Simulation summary

Within PBEsol, Mn3NP (Cmcm) (spins ferromagnetic) is found to have an atomic volume of 10 A^3/atom. Within LDA, Br2KTl (R-3m, no. 166) is found to have an atomic volume of 33 A^3/atom. Ge2SSe2Sn (C2, no. 5) (C2 ordering, 56% unlike pairs) was studied in r2SCAN, where its atomic volume equals 24 A^3/atom. Hg2MgS3 (Cc, no. 9) (+1.2% axial strain in the [010] direction) was studied in r2SCAN, where its atomic volume equals 25 A^3/atom. C3Ta2VW (Cm, no. 8) was studied in PBEsol, where its atomic volume equals 11 A^3/atom. Within r2SCAN, PdPtSi (P4/nmm, no. 129) is found to have an atomic volume of 15 A^3/atom. Within LDA, AgPdV2 (P4/mmm, no. 123) is found to have an atomic volume of 14 A^3/atom. Within PBEsol, Au7Ag2In2 (C2/m) (-0.5% uniaxial strain along [001]) is found to have an atomic volume of 19 A^3/atom. AgCu4Pt3 (Pmm2, no. 25) was studied in r2SCAN+D3(BJ)-ATM, where its atomic volume equals 14 A^3/atom. Within PBEsol, Al2N5Sc2Y (R3m, no. 160) (-1% isotropic strain within the (0001) plane) is found to have an atomic volume of 10 A^3/atom. Measurements on unstrained Cs2PoI6 (Fm-3m) find a volume of 45.52 Å³/atom (diffraction). Within PBEsol, Cs2PoI6 (Fm-3m) (+1.5% biaxial strain in the (110) plane) is found to have an atomic volume of 46 A^3/atom. CuInO6Sn2 (R3, no. 146) (+1% axial strain in the [11-20] direction) was studied in vdW-DF-cx, where its atomic volume equals 13 A^3/atom.